Compound  Space group  Case  Method  Remark  Result  lab value
monoclinic Lu4S2TeSeH4  No. 12  -  DFT (r2SCAN)  -  ρ 8.676 g cm⁻³; average distance from each atom to its closest neighbor 2.379 Å; lattice parameter along the a axis 16.75 Å; unit-cell parameter b 3.729 Å; unit cell dimension c 6.473 Å; ∠(a, c) of the conventional cell 112.7 °  -
rhombohedral In3Ga2N4As  No. 160  -  optB88-vdW  -  theoretical electronic band gap 0.00 eV  -
rhombohedral ordered Cd0.75Hg0.25S0.75Se0.25  No. 160  -  Stillinger-Weber (force field)  -  lowest ω_opt(Γ) (< 0 if imaginary) 95.24 cm^-1  -
Ru2CuZn  P4mm  -  hybrid DFT (HSE06)  -  average volume per atom 13.1 Å³ per atom  -
tetragonal TiZrIn  No. 107  cell parameters taken from ScZrIn  DFT (r2SCAN)  -  DOS within ~0.2 eV of EF 0.716 states/eV per atom; average Fermi velocity 3.410 10⁵ m/s; direction-averaged ωp 3.243 eV; intraband plasma energy for polarisation parallel to the basal plane 3.579 eV; Drude plasma frequency for light polarized along c 2.435 eV; product of resistivity and electron mean free path, averaged over directions 17.41 10⁻¹⁶ Ω m²  -
monoclinic ordered Al0.25In0.5Ga0.25Te0.5Se0.25S0.25  No. 8  -  HISS  doubtful: it includes the strain energy of another functional's geometry  enthalpy of mixing ΔH_mix from the Cm end members In3GaTe2SeS and Al3GaTe2SeS 1.350 meV per atom  -
monoclinic Ba2ZnO2BrCl  No. 8  -  hybrid DFT (HSE06)  -  heat of formation -2.35 eV atom⁻¹  -
Mo2Fe  P-3m1  at 2.5 GPa  DFT-LDA  -  DOS within ~0.2 eV of EF 0.975 states/eV per atom; spin polarization near the Fermi level 33.51 %; largest atomic spin magnetic moment 1.801 μB  -
Cs2KLa3Te3Se3  P1  -  PET-MAD-S 1.6 (machine-learned potential)  -  bulk modulus B0 29 GPa  -
cubic As3BN4  No. 215  -  PBEsol+SOC  -  DOS within ~0.2 eV of EF 0.543 states/eV per atom  -
rhombohedral SbP3  No. 146  -  PET-OMAD-S (machine-learned potential)  -  average volume per atom 21.3 Å³ per atom  -
Sc2SeS  R3m  -  hybrid DFT (HSE06)  -  heat of formation -1.94 eV atom⁻¹  -
alpha-SrSiO3  C2/c  -0.8% biaxial strain in the (100) plane  hybrid DFT (HSE06)  -  lattice parameter along the a axis 12.43 Å; unit-cell parameter b 7.111 Å; unit cell dimension c 10.81 Å; ρ 3.667 g cm⁻³; average distance from each atom to its closest neighbor 1.777 Å; minimum distance from O to its nearest neighbors 1.587 Å  SrSiO3 (C2/c): a = 12.305, b = 7.129, c = 10.861 Å (single crystal, single-crystal diffraction, on the paper's own axes); unstrained SrSiO3 (monoclinic, C2/c): density = 3.65 g/cm³
trigonal ordered Hg0.5Mg0.5Se  No. 156  -  DFT (r2SCAN)  without LO-TO splitting  highest optical phonon frequency at Γ 297 cm^-1  -
cubic ZrV3  No. 225  -  DFT (PBEsol)  -  C44 15.86 GPa; direction-averaged ωp 6.338 eV; product of resistivity and electron mean free path, averaged over directions 4.844 10⁻¹⁶ Ω m²; νH 0.424; isotropic aggregate VP 5.278 km/s; polycrystalline shear wave velocity 1.920 km/s  -
cubic Cs2NaInH6  No. 225  at 3 GPa  hybrid DFT (HSE06)  -  theoretical Eg^dir 2.899 eV  -
monoclinic KH2PO3S  No. 8  -  r²SCAN50  -  theoretical electronic band gap 8.73 eV  -
2H-NbS2  -  under biaxial strain of -1.2% in the (0001) plane  HSE06+D3(BJ)  -  DOS within ~0.2 eV of EF 0.673 states/eV per atom; E_strain 4.218 meV per atom; mean in-plane normal stress in the tension-positive convention -3.490 GPa  -
rhombohedral Li2AgBiBr6  No. 146  under biaxial strain of +3% in the (0001) plane  hybrid DFT (HSE06)  -  theoretical Eg^dir 3.942 eV  -
hexagonal RbScS2  No. 194  -  DFT (r2SCAN)  -  average volume per atom 24.4 Å³ per atom  RbScS2 (R-3m): volume = 23.98 Å³/atom (293 K, diffraction)
ZrTaSi  I4/mmm  +1.5% shear strain between [001] and [100]  PET-MAD-S 1.6 (machine-learned potential)  without LO-TO splitting  highest optical phonon frequency at Γ 329 cm^-1  -
monoclinic ZrPtSe2Te2  No. 12  -  rVV10  -  DOS within ~0.4 eV of EF 0.280 states/eV per atom; highest zone-center phonon frequency of the computed cell 219.0 cm^-1  -
tetragonal W2IrCu  No. 139  -  vdW-DF-cx  -  DOS within ~0.2 eV of EF 1.058 states/eV per atom; average Fermi velocity 3.246 10⁵ m/s  -
monoclinic Co2Fe  No. 15  uniaxially strained by +1.2% along [010]  SevenNet-0 (machine-learned potential)  -  lowest ω_opt(Γ) (< 0 if imaginary) 107.2 cm^-1  -
NiAs-type BaO  No. 194  uniaxially strained by +2.4% along [1-100]  DFT (r2SCAN)  -  lattice parameter along the a axis 3.844 Å; unit cell dimension c 6.601 Å; ρ 6.141 g cm⁻³; average distance from each atom to its closest neighbor 2.731 Å; minimum distance from Ba to its nearest neighbors 2.731 Å; maximum distance from Ba to its first-shell neighbors 2.787 Å  unstrained BaO (cubic, Fm-3m): density = 5.992 g/cm³ (single crystal, 298 K)
trigonal ordered In0.25Ga0.75P0.75Sb0.25  No. 156  -  DFT (PBEsol)  -  C44 30.59 GPa; νH 0.273; empirical-model Hv 5.413 GPa; isotropic aggregate VP 4.905 km/s; polycrystalline shear wave velocity 2.741 km/s; Debye characteristic temperature from elastic data 317.5 K  -
trigonal Mg2Hf4CN  No. 164  -  HSE12s  -  DOS within ~0.2 eV of EF 0.399 states/eV per atom  -
rhombohedral Sc2GeSb  No. 166  cell parameters taken from Sc2SnSb  hybrid DFT (HSE06)  -  lowest ω_opt(Γ) (< 0 if imaginary) 103.8 cm^-1  -
SnSi7  Amm2  +2.25% uniaxial strain along [001], other dimensions held  DFT (r2SCAN)  -  E_strain 4.983 meV per atom; stress along the uniaxial loading direction (positive for tension) 3.250 GPa  -
monoclinic AlGaS3  No. 9  -  DFT (r2SCAN)  -  hole conductivity effective mass (directional harmonic mean) 1.508 m_0; highest zone-center phonon frequency of the computed cell 497.8 cm^-1; enthalpy of mixing ΔH_mix from the Cc end members Ga2S3 and Al2S3 2.383 meV per atom  -
tetragonal Sc3HfZn4  No. 123  -  MACE-MPA-0 (machine-learned potential)  -  Voigt–Reuss–Hill shear modulus 43.26 GPa; VRH Young's modulus 107.6 GPa; C11 96.57 GPa; C12 53.45 GPa; C13 57.20 GPa; C33 101.0 GPa  -
tetragonal BeCd4S5  No. 82  at 2 GPa  hybrid DFT (HSE06)  -  theoretical electronic band gap 2.68 eV  -